DFT results

Task: estimate the PBEsol result for monoclinic ordered Ge$_{0.125}$Si$_{0.875}$ (C2/m, #12) (-1.5% biaxial strain in the (010) plane).
Answer: computed min. direct gap 0.384 eV

Q: What does PBEsol give for hexagonal AsF$_2$KPb$_2$ (P$\bar{6}$m2, #187) (at 2 GPa) (remark: doubtful: the gap is so narrow that the bands may be crossed or inverted)?
A: The computed min. direct gap is 1.057 eV.

Q: What does PBE+SOC give for a 2D slab of Ge$_3$S$_5$Te (remark: doubtful)?
A: The work function Φ is 5.04 eV.

Task: estimate the PBE result for tetragonal AlO$_6$Sn$_2$Ta (P4/mmm, #123).
Answer: V/N 12.4 Å³/atom

Q: What does PBE0@PBE give for monoclinic ordered Li$_2$CdSn$_{0.5}$Ge$_{0.5}$S$_4$ (Pm, #6) (at 1 GPa)?
A: The computed energy band gap is 3.94 eV.

Q: What does rVV10 give for WTiS3Se (P3m1)?
A: The computed energy band gap is 0.00 eV.

Task: estimate the GW (G0W0 from PBE) result for NaMgHBr2 (Pmmm) (at 1 GPa).
Answer: computed min. direct gap 6.090 eV

Q: What does rev-vdW-DF2 give for WMoSe2Te2 (P-6m2) (-0.5% biaxial strain in the (0001) plane)?
A: The V/N is 22.7 Å³/atom.

Q: What does HSE06 give for trigonal ordered PbS$_{0.5}$Se$_{0.5}$ (P$\bar{3}$m1, #164)?
A: The computed energy band gap is 1.74 eV.
When PbS0.5Se0.5 (alloy, Fm-3m) is measured, the band gap is 0.33 eV (300 K).

Task: estimate the PBEsol result for LiNiOS (P3m1).
Answer: V/N 11.1 Å³/atom

Task: estimate the r²SCAN result for monoclinic ordered Si$_{0.5}$Ge$_{0.5}$ (C2/c, #15) (at 0.5 GPa).
Answer: V/N 21.2 Å³/atom

Q: What does PBEsol give for tetragonal ordered Fe$_2$Sb$_{0.5}$As$_{0.5}$ (P4mm, #99) (-1.2% biaxial strain in the (110) plane)?
A: The net magnetization is 1.14 μ_B/atom.

Q: What does PET-OMat-S+D3(BJ) (machine-learned potential) give for MgZnSe2 (P63mc) (+1.2% biaxial strain in the (0001) plane) (remark: without LO-TO splitting)?
A: The highest-frequency Γ mode without LO–TO splitting is 326 cm⁻¹.

Q: What does PBEsol give for PbTi2ZrO6 (R32)?
A: The average DOS within approximately ±0.2 eV of the Fermi level is 0.505 states/eV per atom, the spin polarization near the Fermi level is 52.82 % and the largest local magnetic moment (spin contribution) is 0.497 Bohr magnetons.

Q: What does PET-OMat-S (machine-learned potential) give for RuCo4Si10 (C2/m) (-0.75% uniaxial strain along [010])?
A: The V/N is 13.2 Å³/atom.

Q: What does GW (G0W0 from PBE) give for trigonal ordered Hf$_{0.5}$Zr$_{0.5}$SSe (P$\bar{3}$m1, #164) (+2% biaxial strain in the (0001) plane)?
A: The computed energy band gap is 0.92 eV.

Task: estimate the r²SCAN result for WMoS2Se2 (P-3m1) (-1% uniaxial strain along [1-100]).
Answer: computed energy band gap 0.55 eV
Experimentally, WMoS2Se2 (alloy, P63/mmc) has an optical gap of 1.74 eV (nanostructure, UV-Vis absorbance).

Task: estimate the MACE-MPA-0 (machine-learned potential) result for trigonal O$_2$Ti (P3$_1$21, #152) (+1.5% uniaxial strain along [0001]).
Answer: V/N 19.8 Å³/atom
Experimentally, unstrained O2Ti (P42/mnm) has a volume of 10.41 Å³/atom (diffraction).

Q: What does PBE give for MnFe3Ge8 (C222)?
A: The net magnetization is 0.36 μ_B/atom.

Q: What does GW (G0W0 from PBEsol) give for cubic PtSiTi (F$\bar{4}$3m, #216) (-2.4% biaxial strain in the (001) plane)?
A: The computed min. direct gap is 2.256 eV.

Q: What does PBE+SOC give for a 2D slab of SSeW (remark: doubtful)?
A: The electron affinity is 4.08 eV.

Task: estimate the r²SCAN+D3(BJ)-ATM result for hexagonal S$_2$W (P6$_3$/mmc, #194).
Answer: lowest zone-center optical phonon frequency (negative if imaginary) 23.74 cm⁻¹

Q: What does PBEsol give for orthorhombic Mo$_5$NbW (Fmm2, #42) (-1.6% uniaxial strain along [001])?
A: The V/N is 15.5 Å³/atom.

Task: estimate the PBE result for hexagonal AlCInO (P6$_3$mc, #186).
Answer: conduction-band effective mass 0.19 mₑ

Q: What does PBE give for orthorhombic AuKS$_5$ (Ibam, #72)?
A: The V/N is 27.8 Å³/atom.
In experiments on AuKS5 (Ibam), the volume is 24.59 Å³/atom (diffraction).

Task: estimate the PET-MAD-S 1.6 (machine-learned potential) result for cubic CaCd$_4$La (F$\bar{4}$3m, #216) (remark: without LO-TO splitting).
Answer: highest-frequency Γ mode without LO–TO splitting 173 cm⁻¹

Q: What does PET-OMAD-S (machine-learned potential) give for tetragonal Cd$_2$HgTe$_3$ (I$\bar{4}$m2, #119) (-0.8% biaxial strain in the (001) plane)?
A: The total energy per atom referenced to zero strain is 0.451 meV per atom and the average in-plane stress (tensile positive) is -0.266 GPa.

Q: What does PBEsol give for NaCl-type PY (remark: without LO-TO splitting)?
A: The highest-frequency Γ mode without LO–TO splitting is 256 cm⁻¹.

Task: estimate the GFN1-xTB (tight binding) result for hexagonal ordered Sn$_{0.5}$Ge$_{0.5}$ (P6$_3$mc, #186).
Answer: V/N 28.3 Å³/atom

Q: What does PBE give for Cu2SnS3 (Cc) (-2% biaxial strain in the (001) plane)?
A: The V/N is 20.1 Å³/atom.
When unstrained Cu2SnS3 (Cc) is measured, the volume is 20.06 Å³/atom (293 K, diffraction).

Task: estimate the HSE06 result for CrLiO$_6$Si$_2$ pyroxene (C2/c, #15) (no spin) (remark: doubtful: it includes the strain energy of another functional's geometry).
Answer: ΔE vs. ferromagnetic start 3548 meV per Cr atom

Q: What does PET-OMat-S (machine-learned potential) give for trigonal BiCs$_3$I$_9$Sb (P3m1, #156)?
A: The V/N is 50.5 Å³/atom.